{"compound": "VCo3", "system": "(0001)-oriented film, t ≈ 14 Å, outermost Co atoms replaced with Fe", "method": "DFT-r2SCAN", "remark": "doubtful", "magnetic moment [μB/atom]": 0.74}
{"compound": "SnGe7Si4", "space_group": "Pm", "system": "neutral H interstitial, 24-atom cell", "method": "DFT-r2SCAN", "maximum host-atom displacement [Å]": 0.619}
{"compound": "Cd4HgS2Se3", "space_group": "P1", "system": "neutral selenium vacancy (site 2 of 3), simulation box of 30 atoms", "method": "DFT-HSE06", "average outward movement of the atoms coordinating the defect site [Å]": -0.152, "maximum host-atom displacement [Å]": 1.379}
{"compound": "Co5Ni4Cu2Ag", "space_group": "Cm", "method": "DFT-PBEsol", "magnetic moment [μB/atom]": 0.87}
{"compound": "Ti4Mo3", "system": "(10-11)-oriented film, film thickness ~11 Å, {433}-oriented with respect to the parent cubic axes, Hf in place of the outermost Ti", "method": "DFT-r2SCAN", "electronic DOS in a window of about ±0.2 eV centered on the Fermi energy [states/eV per atom]": 1.301}
{"compound": "BaLa2Co", "space_group": "P-3m1", "system": "(11-20) surface, 6.1 Å film", "method": "DFT-HSE06", "electronic DOS in a window of about ±0.2 eV centered on the Fermi energy [states/eV per atom]": 0.890}
{"compound": "Fe2Ni5 (11-20)", "space_group": "R-3m", "system": "4.9 Å thick layer", "method": "DFT-r2SCAN", "electronic DOS in a window of about ±0.2 eV centered on the Fermi energy [states/eV per atom]": 0.944, "spin polarisation in the vicinity of the Fermi level [%]": -65.26, "largest local magnetic moment (spin contribution) [μB]": 3.285}
{"compound": "Ti2NbGe2", "space_group": "P4/mbm", "system": "neutral niobium vacancy, simulation box of 40 atoms", "method": "DFT-HSE06", "electronic DOS in a window of about ±0.4 eV centered on the Fermi energy [states/eV per atom]": 0.433}
{"compound": "TaW", "space_group": "P-1", "system": "neutral tungsten vacancy (site 4 of 4), supercell size: 32 atoms, chemical potential limit: W-rich", "method": "SG4", "remark": "doubtful: it includes the strain energy of another functional's geometry", "E_form [eV]": 4.77}
{"compound": "MgPd2Ag6", "space_group": "C2/m", "method": "DFT-PBEsol", "electronic DOS in a window of about ±0.2 eV centered on the Fermi energy [states/eV per atom]": 0.272}
{"compound": "YZn3 (001)", "space_group": "Pnma", "system": "14.9 Å thick layer", "method": "DFT-r2SCAN", "surface energy γ [J m⁻²]": 1.28}
{"compound": "LiZrRhSn", "space_group": "F-43m", "method": "DFT-r2SCAN", "ΔE_f [eV/atom]": -0.83}
{"compound": "AgCu4", "space_group": "P4/mmm", "method": "DFT (LDA)", "electronic DOS in a window of about ±0.2 eV centered on the Fermi energy [states/eV per atom]": 0.299}
{"compound": "FeSeS", "space_group": "P2_13", "method": "TASK", "remark": "doubtful", "reciprocal of the direction-averaged inverse hole effective mass [m₀]": 2.896}
{"compound": "SrRh2As2", "space_group": "P21/c", "method": "DFT-PBEsol", "average volume per atom [Å³/atom]": 19.5}
{"compound": "RuAgCu2", "space_group": "P3m1", "system": "(11-20) surface, 4.0 Å film", "method": "DFT-r2SCAN", "electronic DOS in a window of about ±0.2 eV centered on the Fermi energy [states/eV per atom]": 0.487, "spin polarisation in the vicinity of the Fermi level [%]": -5.96, "largest local magnetic moment (spin contribution) [μB]": 1.374}
{"compound": "ScPdP (10-10)", "space_group": "P-62m", "system": "5.7 Å thick layer", "method": "DFT-r2SCAN", "computed bandgap energy [eV]": 0.00}
{"compound": "Sc4Ge2O", "space_group": "I4/mmm", "system": "(100) surface, 8.3 Å film", "method": "DFT-r2SCAN", "average nearest-neighbour interatomic distance [Å]": 2.418, "height difference between the highest and lowest nuclei in the film [Å]": 6.654, "minimum nearest-neighbour distance [Å]": 2.076}
{"compound": "VPt3", "space_group": "P21/m", "method": "MACE-MPA-0 (machine-learned potential)", "ΔE_f [eV/atom]": -0.46, "experimental value": "VPt3 (I4/mmm): formation enthalpy = -110 kJ/mol (direct synthesis calorimetry at 1473 K)"}
{"compound": "La2CoSiGe", "space_group": "Cm", "method": "PET-OMat-S (machine-learned potential)", "B_0 [GPa]": 73}
{"compound": "hR24-WB3", "space_group": "R-3m", "system": "(10-10) surface, 7.5 Å film", "method": "DFT-r2SCAN", "electronic DOS in a window of about ±0.2 eV centered on the Fermi energy [states/eV per atom]": 0.289}
{"compound": "ZrTiNbN3", "space_group": "I4mm", "system": "neutral niobium vacancy, 30 atoms per supercell, pure elements as reference", "method": "DFT-r2SCAN", "remark": "doubtful", "E_form [eV]": 0.58}
{"compound": "KInO2", "space_group": "P6_3/mmc", "method": "DFT-PBEsol", "remark": "doubtful", "reciprocal of the direction-averaged inverse hole effective mass [m₀]": 1.690}
{"compound": "fergusonite lutetium orthoniobate", "space_group": "C2/c", "method": "DFT-HSE06", "ΔE_f [eV/atom]": -3.32}
{"compound": "CrGeO4 (110)", "space_group": "I4_1md", "system": "4.4 Å thick layer", "method": "DFT-r2SCAN", "electron affinity (EA) [eV]": 6.56}
{"compound": "Ir2BiSbSe2", "space_group": "P2_1", "method": "DFT (LDA)", "computed bandgap energy [eV]": 0.71}
{"compound": "LaRh2P2", "space_group": "P3_221", "system": "neutral hydrogen at an interstitial site, simulation box of 30 atoms", "method": "OFR2", "electronic DOS in a window of about ±0.4 eV centered on the Fermi energy [states/eV per atom]": 0.506}
{"compound": "Cs2TeO2F4 (010)", "space_group": "C2/m", "system": "9.4 Å thick layer", "method": "DFT-r2SCAN", "valence band maximum below the vacuum level [eV]": 6.37}
{"compound": "LaAuCu4", "space_group": "F-43m", "system": "substitutional cadmium impurity at the gold site, on 1 of 4 sublattice sites", "method": "PET-OMat-S (machine-learned potential)", "energy of substitution [eV]": 0.47}
{"compound": "carbon (C)", "space_group": "P6/mmm", "system": "substitutional nitrogen dopant, on 1 of 36 sublattice sites", "method": "rev-vdW-DF2", "remark": "doubtful", "net spin magnetisation per cell [μB]": 0.343, "largest local magnetic moment (spin contribution) [μB]": 0.029}
{"compound": "WMo3S6Te2", "space_group": "P-6m2", "system": "neutral interstitial molybdenum, 36 atoms per supercell, pure elements as reference", "method": "DFT (LDA)", "remark": "doubtful: it includes the strain energy of another functional's geometry", "E_form [eV]": 2.31}
{"compound": "B1 argentous fluoride (001)", "system": "4.9 Å thick layer", "method": "rev-vdW-DF2", "computed direct gap E_g,dir [eV]": 1.276, "experimental value": "bulk AgF (Fm-3m): smallest direct gap = 4.63 eV (single crystal, direct transition at zone centre)"}